Simulation summary

[B3LYP] chalcopyrite-type SnZnP₂: theoretical minimum direct energy gap = 1.943 eV, 50th-percentile optical transition energy = 5.077 eV; vs measured: band gap = 1.45 eV (chalcopyrite)
[HSE06] trigonal Al₃Cu₅Ir₄ [P3m1, No. 156]: density of electronic states g(E) within roughly 0.4 eV on either side of the Fermi level = 0.333 states/eV per atom
[HSE06] orthorhombic VCs₃O₄ [Imm2, No. 44]: theoretical minimum direct energy gap = 4.985 eV
[PBEsol] La3NbO7 [Cmcm]: cell volume per atom = 14.6 Å³/atom; vs measured: volume = 15.01 Å³/atom (diffraction)
[HSE06] monoclinic Cu₂B₂S₃Se [Pc, No. 7], +3% [100] uniaxial strain, lateral dimensions fixed: strong optical absorption onset E_onset at 10 μm⁻¹ = 3.696 eV, reflectance at 589 nm = 23.28 %, real part of the complex refractive index at 589 nm = 2.865, k at 589 nm = 0.000, real part of the complex refractive index at 193 nm = 2.085, k at 193 nm = 1.347
[HSE06] cubic Co₄ZnMgS₈ [F-43m, No. 216], (111) plane strained biaxially by -3%, remaining dimensions unchanged: theoretical minimum direct energy gap = 2.393 eV, strain energy = 26.67 meV per atom, mean in-plane stress σ_∥ (positive = tensile) = -9.190 GPa
[PET-MAD-S 1.6 (machine-learned potential)] trigonal PbSi₅C₃Ge₃ [P3m1, No. 156]: second-order elastic constant C11 = 136.7 GPa, second-order elastic constant C12 = 45.13 GPa, second-order elastic constant C13 = 67.79 GPa, second-order elastic constant C33 = 177.8 GPa, second-order elastic constant C44 = -82.39 GPa
[MACE-MPA-0 (machine-learned potential)] orthorhombic NiPtFeMn [Imm2, No. 44]: formation energy = -0.17 eV atom⁻¹
[HSE06] monoclinic Cu₅Cr [Cm, No. 8]: cell volume per atom = 12.7 Å³/atom
[rVV10] Zr2S3Se [Fmm2]: density of electronic states g(E) within roughly 0.2 eV on either side of the Fermi level = 0.449 states/eV per atom, G_VRH = 27.96 GPa, isotropic Young's modulus in the Voigt–Reuss–Hill (VRH) scheme = 76.27 GPa, Poisson's ratio (Voigt–Reuss–Hill average) = 0.364, longitudinal sound velocity v_l (polycrystalline) = 5.076 km s⁻¹, transverse sound velocity v_t of the polycrystalline aggregate = 2.350 km s⁻¹
[PBEsol] monoclinic Co₅RuMoW [C2, No. 5]: cell volume per atom = 11.6 Å³/atom
[r2SCAN+D3(BJ)] monoclinic MoNb₂Te₆ [C2/m, No. 12], (100) plane strained biaxially by +1%, remaining dimensions unchanged (remark: doubtful): density of electronic states g(E) within roughly 0.2 eV on either side of the Fermi level = 0.293 states/eV per atom
[PET-OMat-S (machine-learned potential)] monoclinic Ta₆Ti₃Hf₅ [Pm, No. 6]: lowest Γ-point phonon frequency excluding acoustic modes (imaginary reported as negative) = 51.35 cm-1
[HSE06@PBE] MgCdZn2O4 [Pm], +2% biaxial strain in the (010) plane, other dimensions held: theoretical band-gap energy = 2.31 eV
[r2SCAN+rVV10] rhombohedral Ni₂Ir₃Pd₂ [R3m, No. 160]: theoretical band-gap energy = 0.00 eV
[r2SCAN] monoclinic Ag₁₀Mn [C2/m, No. 12]: net magnetization = 0.40 μ_B/atom
[PBEsol] cubic InCuIrHf [F-43m, No. 216]: formation energy = -0.44 eV atom⁻¹
[r2SCAN] orthorhombic HgMg₅STe₅ [Pmm2, No. 25]: average electron effective mass = 0.21 mₑ
[PET-MAD-S 1.6 (machine-learned potential)] orthorhombic AgC₂N₃ [Pnma, No. 62], at a pressure of 6 GPa: cell volume per atom = 11.9 Å³/atom; vs measured: AgC2N3 (Pnma) at ambient pressure: volume = 14.53 Å³/atom (diffraction)
[PBEsol] hexagonal Ru₃YSi₂ [P6/mmm, No. 191], (10-10) biaxial strain, ε = +1% (remark: doubtful): density of electronic states g(E) within roughly 0.2 eV on either side of the Fermi level = 0.955 states/eV per atom
[r2SCANh] orthorhombic Zn₃STe₂ [Imm2, No. 44]: theoretical minimum direct energy gap = 2.119 eV
[optB88-vdW] rhombohedral AuRbF₆ [R-3m, No. 166] (remark: doubtful): average electron effective mass = 2.91 mₑ
[r2SCAN] In2AlBP4 [Amm2]: a-axis lattice constant = 3.833 Å, b-axis lattice constant = 7.661 Å, unit-cell parameter c = 11.14 Å, ρ = 3.971 g/cc, average nearest-neighbor distance = 2.235 Å
[PBEsol] trigonal Ga₃AlAsSb₃ [P3m1, No. 156], (0001) biaxial strain, ε = -2%: cell volume per atom = 26.4 Å³/atom
[HSE06] trigonal Be₂CdMgSe₄ [P3m1, No. 156]: theoretical minimum direct energy gap = 2.574 eV, G_VRH = 22.85 GPa, isotropic Young's modulus in the Voigt–Reuss–Hill (VRH) scheme = 60.88 GPa, second-order elastic constant C11 = 88.91 GPa, second-order elastic constant C12 = 40.01 GPa, second-order elastic constant C13 = 38.37 GPa
[HSE06] hexagonal GaPd₃ [P6₃/mmc, No. 194]: formation energy = -0.61 eV atom⁻¹
[PBEsol] rhombohedral TaZrRuN₂ [R3m, No. 160]: formation energy = -0.90 eV atom⁻¹
[r2SCAN] monoclinic In₂Au₆Pd [C2/m, No. 12]: a-axis lattice constant = 9.676 Å, b-axis lattice constant = 4.154 Å, unit-cell parameter c = 8.672 Å, ρ = 15.61 g/cc, average nearest-neighbor distance = 2.860 Å, β angle of the conventional unit cell = 112.2 °
[RPA@r2SCAN] cubic GaRhNbLi [F-43m, No. 216]: formation energy = -0.55 eV atom⁻¹
[SevenNet-0 (machine-learned potential)] TiVPt14 [Imm2] (remark: without LO-TO splitting): highest phonon wavenumber at q = 0 (without LO–TO splitting) = 159 cm-1
[PBEsol] YInC3N6 [Cm]: strong optical absorption onset E_onset at 10 μm⁻¹ = 3.046 eV, reflectance at 589 nm = 20.30 %, real part of the complex refractive index at 589 nm = 2.639, k at 589 nm = 0.054, real part of the complex refractive index at 193 nm = 2.099, k at 193 nm = 1.719
[HSE06] Ti2NbCu6Al3 [P4/mmm], -1% biaxial strain in the (001) plane: net magnetization = 0.19 μ_B/atom